Computed values

K2BaMgP2O8 (P-3m1) by SevenNet-0+D3(BJ) (machine-learned potential) => softest optical mode frequency at q = 0 (negative if unstable) 60.79 cm^-1
CdCl2-type nickel dichloride (R-3m), (0001) biaxial strain, ε = -1% by DFT-LDA => atomic volume 18 Å^3/atom [experiment: unstrained NiCl2 (R-3m): volume 20.31 Å³/atom (diffraction)]
WVO4 (P2/m) by r²SCAN => mean density of states in a window of roughly ±0.4 eV centred on EF 0.350 states/eV per atom, maximum atom-resolved spin moment 1.745 μB
RhCo2 (P-3m1) by GGA-PBE => lattice constant a 2.606 angstrom, c lattice constant 6.245 angstrom, crystal density 9.980 g/cc, average nearest-neighbor distance 2.507 angstrom
ThPdSn (F-43m) by GGA-PBEsol (remark: doubtful) => hole effective mass (harmonic mean over directions) 0.287 m_0
Hf2W2N5 (C2/m) by PET-OMat-S (machine-learned potential) => heat of formation -1.0 eV/atom
W2NiCuAl4 (P4/mmm), (001) biaxial strain, ε = +0.8% by PET-OMat-S (machine-learned potential) => atomic volume 14 Å^3/atom
elpasolite-type Cs2KAgF6 by GGA-PBEsol => mean density of states in a window of roughly ±0.2 eV centred on EF 1.029 states/eV per atom
B2 CoGa by DFT-LDA => atomic volume 11 Å^3/atom [experiment: volume 11.92 Å³/atom (diffraction)]
TlHg3O2 (Pmma) by PBE+D3(BJ) => lattice constant a 7.304 angstrom, lattice constant b 6.308 angstrom, c lattice constant 6.017 angstrom, crystal density 10.04 g/cc, average nearest-neighbor distance 2.276 angstrom
ordered Sc0.5In0.5N (R-3m), (0001) biaxial strain, ε = +0.75% by GGA-PBEsol (remark: without LO-TO splitting) => top zone-centre optical mode 571 cm^-1
YSbTe4 (P-6m2), pressurized to 3 GPa by GGA-PBEsol => mean density of states in a window of roughly ±0.2 eV centred on EF 0.614 states/eV per atom
Hg3Te2S (I4/mmm), pressurized to 3 GPa by GGA-PBEsol => mean density of states in a window of roughly ±0.2 eV centred on EF 0.466 states/eV per atom
MgZnO2 (P3m1), at 5 GPa by GGA-PBE (remark: without LO-TO splitting) => top zone-centre optical mode 547 cm^-1
K2TaNbO6 (R3m), (11-20) biaxial strain, ε = -3% by PBE0@PBE => calculated bandgap energy 4.6 eV [experiment: unstrained KTa0.5Nb0.5O3 (alloy): band gap 3.6 eV]
RuTiV2O8 (Imm2) by MACE-MPA-0 (machine-learned potential) (remark: without LO-TO splitting) => top zone-centre optical mode 681 cm^-1